DFT results

crystal & space group & functional & result & experiment \\
\hline
HgLiNa & P-6m2 & RPBE & elastic constant C13 10.22 GPa; elastic constant C33 18.08 GPa; elastic constant C44 6.10 GPa; Poisson's ratio (Hill average) 0.295; longitudinal speed of sound in a polycrystal 2.311 km/s; transverse speed of sound in a polycrystal 1.246 km/s & - \\
CdInAlO4 & R3m & GGA-PBEsol & elastic constant C13 126.5 GPa; elastic constant C33 288.8 GPa; elastic constant C44 23.51 GPa; Poisson's ratio (Hill average) 0.389; longitudinal speed of sound in a polycrystal 5.869 km/s; transverse speed of sound in a polycrystal 2.501 km/s & - \\
WHfLi2O6 & R3 & GGA-PBE & elastic constant C13 78.22 GPa; elastic constant C33 247.8 GPa; elastic constant C44 90.22 GPa; Poisson's ratio (Hill average) 0.219; longitudinal speed of sound in a polycrystal 5.661 km/s; transverse speed of sound in a polycrystal 3.394 km/s & - \\
BiIn2GaO6 & R3 & r²SCAN & elastic constant C13 120.0 GPa; elastic constant C33 207.1 GPa; elastic constant C44 57.38 GPa; Poisson's ratio (Hill average) 0.345; longitudinal speed of sound in a polycrystal 5.619 km/s; transverse speed of sound in a polycrystal 2.734 km/s & - \\
Al3PAs2 & P3m1 & PBE+D3(BJ) & elastic constant C13 40.91 GPa; elastic constant C33 152.4 GPa; elastic constant C44 37.21 GPa; Poisson's ratio (Hill average) 0.270; Vickers hardness (empirical estimate) 6.402 GPa; longitudinal speed of sound in a polycrystal 6.385 km/s & - \\
Ga2AlIn3P6 & P31m & GGA-PBEsol & elastic constant C13 38.56 GPa; elastic constant C33 157.0 GPa; elastic constant C44 31.69 GPa; Poisson's ratio (Hill average) 0.279; Vickers hardness (empirical estimate) 5.807 GPa; longitudinal speed of sound in a polycrystal 5.435 km/s & - \\
AlIn2N3 & P3m1 & GGA-PBEsol & elastic constant C13 88.21 GPa; elastic constant C33 311.6 GPa; elastic constant C44 52.73 GPa; Poisson's ratio (Hill average) 0.315; Vickers hardness (empirical estimate) 9.687 GPa; longitudinal speed of sound in a polycrystal 6.285 km/s & - \\
hcp Hf & P6_3/mmc & r²SCAN & elastic constant C13 67.55 GPa; elastic constant C33 208.7 GPa; elastic constant C44 64.23 GPa; Poisson's ratio (Hill average) 0.262; longitudinal speed of sound in a polycrystal 3.861 km/s; transverse speed of sound in a polycrystal 2.192 km/s & C13 65.5 GPa (single crystal), C33 196.9 GPa (single crystal, 298 K), C44 55.7 GPa (hexagonal, single crystal, 293 K), Poisson's ratio 0.26 (hcp), longitudinal speed of sound 3840 m/s (polycrystal), transverse speed of sound 2000 m/s (hcp) \\